Simulation summary

Zn2WTi5 in I4/mmm, (100) surface plane, d_slab = 4.5 Å by HISS → computed band gap 0.0 eV
GaPd2Sr2 in Immm, (100) surface plane, d_slab = 8.6 Å by LDA+SOC → computed band gap 0.0 eV
tetragonal AgCsCl2, (001) surface plane, d_slab = 9.7 Å by GGA-PBEsol → computed band gap 2.4 eV [experimental value: bulk AgCsCl2 (Cmcm): optical gap 4.17 eV (powder, UV-vis spectrum)]
ordered Cd0.4Zn0.6S0.8Se0.2 in Imm2 by HSE → computed band gap 2.3 eV
Pt3RhNb in Cmcm by GGA-PBEsol → computed band gap 0.0 eV
AgAu2 in Pnma by DFT-LDA → computed band gap 0.0 eV
GaAu2Mg3Ca2 in Cm, (010) surface plane, d_slab = 8.7 Å by HSE → computed band gap 0.0 eV
AlIn2NP2 in Imm2 by HSE → computed band gap 0.7 eV
V4Rh in C2/m, (010) surface, 4.1 Å film by r²SCAN+SOC → computed band gap 0.0 eV
PbSn3Cu2 in Pn-3m by r²SCAN+SOC → computed band gap 0.0 eV
Mg6Si2N in Fm-3m, (111) surface plane, d_slab = 9.8 Å by DFT-LDA → computed band gap 0.3 eV
PtSnTiSe6 in P312, freestanding sheet, 1L by HSE → computed band gap 1.1 eV
ordered Sn0.5Ge0.5Se2 in P1 by r²SCAN0 → computed band gap 3.1 eV
ordered NiGe0.5Si0.5 in P2_1/m, (001) surface plane, d_slab = 11.3 Å by r²SCAN → computed band gap 0.0 eV
LiBSe2 in I-42d by rMS-RPBEl → computed band gap 2.5 eV
AlCuNiZr in F-43m by HSE → computed band gap 0.0 eV
NbRb2O3F, thin film exposing the (100) face, ~10 Å thick, outermost Rb replaced by Cs by HSE → computed band gap 1.8 eV
BiSn3In in P2_1/m, (010) surface plane, d_slab = 6.0 Å by GGA-PBEsol → computed band gap 0.0 eV
Au8V in I4/mmm, (110) surface plane, d_slab = 12.3 Å by PBEsol+DMFT (remark: not the ground state) → computed band gap 0.0 eV
SnMn3N in Cmcm by PBEsol+DMFT → computed band gap 0.0 eV
ZnEuSbF, thin film exposing the (100) face, film thickness ~8 Å by HSEsol → computed band gap 0.9 eV
B2 AlOs, (110) surface plane, d_slab = 8.5 Å by HSEsol → computed band gap 0.0 eV [experimental value: bulk AlOs (Pm-3m): band gap 0 eV (a metal, no gap)]
CrB-type titanium monoboride, (100) surface plane, d_slab = 9.8 Å by DFT-LDA → computed band gap 0.0 eV [experimental value: bulk TiB (Pnma): band gap 0 eV (a metal, no gap)]
Ca4Bi4O8ICl3 in Cm by r²SCAN0 → computed band gap 5.4 eV
Sr2CeIrO6 in P21/c by GGA-PBEsol → computed band gap 0.0 eV [experimental value: band gap 0.3 eV (activation fit to high-temperature resistivity)]
Y3AlN in Cmcm, (110) surface, 10.2 Å film by r²SCAN+SOC → computed band gap 0.0 eV
Ir3Rh2 in I4/mmm, (110) surface, 3.8 Å film by HSE → computed band gap 0.0 eV
Y3PtIn3Sn2, (10-10) film, about 13 Å thick (on the ordered crystal's own axes), with Pb for the outermost Sn by TM → computed band gap 0.0 eV
CoRhMgSi in F-43m, (110) surface plane, d_slab = 6.2 Å by DFT-LDA → computed band gap 0.0 eV
ordered Mg0.2Cd0.8S in R3m, (11-20) surface plane, d_slab = 6.2 Å by HSE → computed band gap 3.0 eV
Al4RhRu3 in I4/mmm, (100) surface plane, d_slab = 8.4 Å by GGA-PBEsol → computed band gap 0.0 eV
ZnCaP in C2/m, (110) surface plane, d_slab = 11.2 Å by HSE → computed band gap 0.0 eV